Computed values

BGa3Al3Sb7 (R3m) was studied in PBEsol, where its theoretical band gap equals 0.0 eV. Within LDA, Ca2RuO4 (I4/mmm) is found to have a volume of 12 Å³/atom. As measured, Ca2RuO4 (Pbca) has a volume of 12.69 Å³/atom (diffraction). Within PBEsol, MnCo4In3 (R-3m) (+1% (0001) biaxial strain) is found to have a volume of 14 Å³/atom. Ca2HfTiO6 (P4/mcc) was studied in optB88-vdW, where its formation energy equals -3.7 eV/atom. WAl5 (R32) was studied in OFR2, where its theoretical band gap equals 0.0 eV. BaOsF6 (R-3m) was studied in B3LYP, where its net magnetic moment equals 0.2 μB/atom. TiPd2Au4 (C2/m) was studied in WC, where its density of states within about 0.2 eV of the Fermi level equals 0.521 states/eV per atom. Ga5N3O3 (Pmm2) was studied in PBEsol (remark: doubtful), where its hole mass (harmonic mean over directions) equals 2.164 m_e. Within rev-vdW-DF2, AlSCl (R3m) is found to have a median energy of the optical transitions of 7.582 eV. Ba4O3 (R-3m) (4 GPa) was studied in optB88-vdW, where its density of states within about 0.2 eV of the Fermi level equals 0.338 states/eV per atom. Within HSE06, Mg5S4Te (I-4) is found to have an onset of strong absorption (10 per μm) of 4.662 eV, a reflectance at 589 nm of 13.04 %, a refractive index at 589 nm of 2.131, an extinction coefficient at 589 nm of 0.000, a refractive index at 193 nm of 2.868 and an extinction coefficient at 193 nm of 1.494. Within PBEsol, CoPt2 (Immm) (spins parallel) is found to have a lattice constant a of 2.689 Å, a lattice constant b of 3.747 Å, a lattice constant c of 8.169 Å, a density of 18.12 g/cm³ and a mean distance to the nearest neighbour of 2.641 Å. Within HSE06, Ta4CoW5 (P4/mmm) is found to have a theoretical band gap of 0.0 eV. Within LDA, KBrF6 (R-3m) is found to have a shear modulus (Hill average) of 14.12 GPa, a Young's modulus (Hill average) of 37.09 GPa, an elastic constant C11 of 57.43 GPa, an elastic constant C12 of 28.69 GPa and an elastic constant C13 of 15.12 GPa. Within PBEsol, LuPtC2 (P4/nmm) (on the lattice of LuNiC2) is found to have a density of states within about 0.2 eV of the Fermi level of 0.198 states/eV per atom. Within PET-OMat-S (machine-learned potential), Ca3MgFe2O9 (P-3m1) is found to have a lowest optical phonon at the zone centre (negative if imaginary) of -159.3 cm⁻¹. Within PET-OMat-S (machine-learned potential), Ni3PdPt4Pb4 (I4mm) (remark: without LO-TO splitting) is found to have a highest zone-center phonon frequency of 185 cm-1. Within LDA, MnAu9Pt2 (P4/mmm) is found to have a density of states within about 0.4 eV of the Fermi level of 0.447 states/eV per atom, a spin polarisation near the Fermi level of -18.01 % and a largest spin moment on one atom of 3.826 μB. eta-Mn3N2 (↑↓↑↓ spin stacking of (110) planes) was studied in HSE06, where its net magnetic moment equals 0.0 μB/atom. Within rVV10, V2TiWS8 (Pmm2) is found to have a formation energy of -1.0 eV/atom. Within LDA, In5Ga3As5Sb3 (R3m) is found to have a theoretical band gap of 0.0 eV. Within r2SCAN+D4, C2H12N12O4 (C2/c) (4 GPa) is found to have a volume of 8 Å³/atom. In the lab, C2H12N12O4 (C2/c) at ambient pressure shows a volume of 9.21 Å³/atom (173 K, diffraction). Within r²SCAN, SnSc2Se2Te2 (P1) is found to have a volume of 29 Å³/atom. Ta4Cr3 (I4/mmm) was studied in PET-OMat-S (machine-learned potential), where its lowest optical phonon at the zone centre (negative if imaginary) equals 49.06 cm⁻¹.